DFT-PBEsol predicts that cubic H6PtRb2 in #225 has a static dielectric constant κ of 5.6.
DFT-PBE predicts that tetragonal AlGaN3Sc in #107 has a Debye temperature (elastic) of 811.7 K.
DFT-PBEsol gives trigonal GaInN2 in #156 ([1-100] axis strained uniaxially by +1.5%) (remark: without LO-TO splitting) a maximum zone-center phonon frequency (no LO-TO splitting) of 641 cm-1.
DFT-PBE predicts that monoclinic MoW7 in #12 ([010] axis strained uniaxially by -0.8%) has a lattice parameter a of 5.520 Å, a length of lattice vector b of 8.918 Å, a unit cell dimension c of 5.524 Å, a ρ of 17.92 g/cm3, an average nearest-neighbor distance of 2.739 Å and a shortest center-to-vertex distance in the W coordination polyhedron of 2.739 Å.
HSE06@PBE predicts that cubic BaZrO3 in Pm-3m (+2.4% biaxial strain in the (110) plane, other dimensions held) has a calculated band gap of 4.75 eV. In the lab, unstrained BaZrO3 (cubic perovskite, Pm-3m) shows a band gap of 4.8 eV (powder, UV-visible spectroscopy).
DFT-PBEsol gives monoclinic Ga2In3N6Sc in #12 (+3% strain along the [001] axis, no transverse cell relaxation) a calculated band gap of 0.85 eV.
TPSS predicts that Nb2MnB2 in P4/mbm (no spin) has an electronic density of states near the Fermi level (within about 0.2 eV) of 0.588 states/eV per atom.
GFN1-xTB (tight binding) predicts that h-boron nitride ([1-100]–[11-20] shear strain: +2.25%) (remark: without LO-TO splitting) has a maximum zone-center phonon frequency (no LO-TO splitting) of 1269 cm-1. Experiment gives unstrained BN (hexagonal, AA' stacking, P63/mmc) a highest zone-centre phonon of 1366 cm⁻¹ (Raman spectroscopy).
GFN1-xTB (tight binding) gives InGa5N5Sb in P3m1 an average volume per atom of 15.0 Å³ per atom.
DFT-PBEsol predicts that tetragonal BaFe2P2 in #139 has a lattice parameter a of 3.788 Å, a unit cell dimension c of 12.13 Å, a ρ of 5.931 g/cm3, an average nearest-neighbor distance of 2.412 Å, a shortest center-to-vertex distance in the Ba coordination polyhedron of 3.305 Å and a largest Ba–ligand distance in the first coordination shell of 4.131 Å. As measured, it has a = 3.844 Å (single crystal, single-crystal X-ray diffraction).
PET-OMat-S (machine-learned potential) gives monoclinic MoSe8W3 in #6 (remark: doubtful: it includes the strain energy of another functional's geometry) a ΔHf of -0.45 eV/atom.
PET-MAD-S 1.6 (machine-learned potential) predicts that monoclinic PdSi4Ti2Zr in #6 ([010] axis strained uniaxially by -1.5%) has an average volume per atom of 15.7 Å³ per atom.
vdW-DF-cx predicts that CdCl2-type cobalt chloride has a maximum atom-resolved spin moment of 2.453 μB. As measured, it has an ordered moment of 3.1 μB (rhombohedral, for Co, neutron diffraction).
DFT-r2SCAN gives tetragonal InN6Sc5 in #123 an average volume per atom of 11.7 Å³ per atom.
DFT-PBEsol gives hexagonal NPt3 in #182 (in the Ni3N lattice) an average nearest-neighbor distance of 1.885 Å and a ⟨d⟩ from the Pt site to its 2 NNs of 1.885 Å.
DFT (LDA) predicts that CsSnBr3 in Pm-3m (on the lattice of CsSnI3) has a Poisson's ratio (Hill) of 0.260, an aggregate compressional wave velocity VP of 2.406 km/s, a vt (polycrystal) of 1.369 km/s and a Debye temperature (elastic) of 128.7 K.
DFT-PBEsol predicts that trigonal Cd2SSe in #156 (+2.25% (11-20) biaxial strain) has an average volume per atom of 26.8 Å³ per atom.
SevenNet-l3i5+D3(BJ) (machine-learned potential) predicts that rock-salt ZnO in Fm-3m (-1% uniaxial strain along [110]) has a min. optical phonon freq. at Γ (imag. as negative) of 202.3 cm-1.
DFT (LDA) gives SiGe in P3m1 (+1.2% uniaxial strain along [11-20]) an energy relative to the unstrained structure of 1.444 meV per atom and a uniaxial stress σ (positive in tension) of 1.863 GPa.
PET-MAD-S 1.6 (machine-learned potential) gives orthorhombic titanium monosilicide (TiSi) in #65 a bulk modulus B0 of 133 GPa.
DFT-PBE gives K2OsCl5Br in I4mm (+3% biaxial strain in the (001) plane) an electronic density of states near the Fermi level (within about 0.2 eV) of 0.645 states/eV per atom, a spin polarization around the Fermi energy of -99.97 %, a maximum atom-resolved spin moment of 1.457 μB, an energy relative to the unstrained structure of 2.202 meV per atom and a mean in-plane stress σ∥ (positive = tensile) of 0.417 GPa.
GW (G₀W₀@PBE) predicts that trigonal Mg3S2Se in #164 (+2% (11-20) biaxial strain) has a calculated band gap of 2.99 eV.
DFT-PBEsol gives cubic BaFe2LaO6 in #225 ([111] axis strained uniaxially by -1%) an average volume per atom of 11.3 Å³ per atom.
DFT-PBEsol gives a 2D form of Hf4S4SeTe3 (in the Ti4S4Te3Se lattice) an electronic density of states near the Fermi level (within about 0.2 eV) of 0.275 states/eV per atom.
DFT-PBEsol gives hexagonal chromium disilicide a min. optical phonon freq. at Γ (imag. as negative) of 205.4 cm-1.
DFT-PBEsol predicts that trigonal AlGa2P3 in #156 has a calculated direct band gap of 1.879 eV.
PBE+U gives orthorhombic Bi2Mn2O9Rh2 in #55 a lattice parameter a of 7.169 Å, a length of lattice vector b of 8.527 Å and a unit cell dimension c of 6.832 Å.
DFT-PBE gives trigonal Ge2Sn in #156 (-2.25% (0001) biaxial strain) (remark: doubtful) an energy relative to the unstrained structure of 10.18 meV per atom.
SevenNet-0 (machine-learned potential) predicts that cubic In2LiRu in #225 (+3% (110) biaxial strain) has an energy relative to the unstrained structure of 9.283 meV per atom and a mean in-plane stress σ∥ (positive = tensile) of 2.637 GPa.
DFT-PBEsol predicts that orthorhombic MoNbSi4Ti2 in #25 has an electronic density of states near the Fermi level (within about 0.2 eV) of 0.513 states/eV per atom.
rev-vdW-DF2 gives trigonal GaIInSb in #156 a ρ of 4.912 g/cm3, an average nearest-neighbor distance of 2.896 Å, a lattice parameter a of 4.167 Å, a unit cell dimension c of 19.48 Å and a ⟨d⟩ from the I site to its 3 NNs of 3.068 Å.
DFT (LDA) predicts that Ba2InSbS5 in Cmc21 (remark: doubtful: it includes the strain energy of another functional's geometry) has a ΔHf of -1.36 eV/atom.